Computed values

Task: estimate the HSE06 result for LaAuS2 (#7) (remark: doubtful).
Answer: calculated minimum vertical band gap 2.861 eV

Q: What does PBEsol give for HfFe2Ge (#225)?
A: The G_VRH is 115.2 GPa, the VRH-averaged elastic modulus E is 294.2 GPa, the single-crystal elastic constant C11 is 384.9 GPa, the single-crystal elastic constant C12 is 136.6 GPa, the single-crystal elastic constant C44 is 109.7 GPa and the Poisson's ratio (Hill) is 0.277.

Task: estimate the PBEsol result for Os2Fe4GaSn (#38) (-2.4% (010) biaxial strain).
Answer: N(E) within ~0.2 eV of EF 0.954 states/eV per atom, degree of spin polarisation around EF -25.50 %, maximum spin magnetic moment on a single atom 2.112 μB, ΔE vs. the undeformed cell 15.47 meV/atom and mean in-plane stress (negative in compression) -7.468 GPa

Task: estimate the r2SCAN result for UCuBi2 (#129) (remark: not the ground state).
Answer: cell volume per atom 25.1 Å3/atom

Task: estimate the HSE06+D3 result for Se2S (#1) (-3.6% (001) biaxial strain).
Answer: lattice constant a 5.635 Å, b lattice parameter 5.669 Å, lattice parameter c 5.996 Å, calculated density 3.390 g/cm3, mean nearest-neighbour (NN) spacing 2.207 Å and minimum first-shell coordination distance d_min of S 2.181 Å

Q: What does r2SCAN give for Cu2ZnGeS4 (Ama2) (-1% biaxial strain in the (001) plane)?
A: The onset energy of strong light absorption (abs. coeff. 10/μm) is 1.739 eV, the reflectance (589 nm) is 27.30 %, the refractive index at 589 nm is 3.024, the extinction coefficient k at 589 nm is 0.668, the refractive index at 193 nm is 2.706 and the extinction coefficient k at 193 nm is 1.597.
Experiment gives unstrained Cu2ZnGeS4 (I-4) a refractive index of 2.65 (at 886 nm, variable-angle spectroscopic ellipsometry).

Q: What does HSE06 give for Cd5SSeTe3 (R3m) (+1.5% biaxial strain in the (0001) plane)?
A: The lattice constant a is 4.552 Å, the lattice parameter c is 54.39 Å, the calculated density is 5.390 g/cm3, the mean nearest-neighbour (NN) spacing is 2.721 Å, the minimum first-shell coordination distance d_min of Te is 2.813 Å and the longest Te–neighbour distance in the first coordination sphere is 2.838 Å.

Q: What does r²SCAN+D3(BJ) give for TaNb2MoS8 (#25)?
A: The N(E) within ~0.4 eV of EF is 0.533 states/eV per atom.

Task: estimate the r2SCAN result for BaCu2TiS4 (I222).
Answer: harmonic average of the effective mass of holes over crystal directions 0.564 m₀

Task: estimate the HSE06 result for CdCr2GeO6 (#146) (lattice fixed to that of CdCr2SnO6).
Answer: magnetic moment 0.60 μ_B/atom

Task: estimate the PBEsol+U result for In2VF6 (C2/m).
Answer: magnetic moment 0.11 μ_B/atom

Task: estimate the rVV10 result for tin(II) selenide (SnSe) (#11) (uniaxial [100] strain of -3%).
Answer: harmonic average of the effective mass of holes over crystal directions 0.088 m₀, ΔE vs. the undeformed cell 1.822 meV/atom and axial stress under uniaxial loading (tensile positive) -0.775 GPa
In experiments on unstrained SnSe (orthorhombic, Pnma), the hole mass is 0.15 m_e (density-of-states).

Task: estimate the PBE0 result for SnPtS3Se (#6).
Answer: calculated minimum vertical band gap 2.687 eV and median energy of optical excitations 5.383 eV

Q: What does SCAN give for Mn2FeZnC (#123)?
A: The magnetic moment is 1.68 μ_B/atom.

Q: What does HSE06 give for LaMoO4 (#141) (lattice fixed to that of GdMoO4) (remark: doubtful)?
A: The calculated Eg is 1.26 eV.

Task: estimate the r²SCAN+D3(BJ) result for PdTe2Br6 (#2) (at a pressure of 8 GPa).
Answer: harmonic average of the effective mass of holes over crystal directions 0.640 m₀